r²SCAN run on PbHCl [P63/mmc] finished: theoretical band gap = 0.00 eV
HSE06@PBE run on Li3As(11-20) surface [P6/mmm], 11.3 Å thick layer finished: theoretical band gap = 1.43 eV
PBE0@PBE run on wolframite-type InNbO4(001) surface, 10.4 Å thick layer finished: theoretical band gap = 5.06 eV
vdW-DF-cx run on WSSe [P3m1], ultrathin sheet, number of layers: 1 finished: theoretical band gap = 1.86 eV [expt.: WSSe (P3m1): optical gap = 1.84 eV (film, 1 layer, photoluminescence band centre)]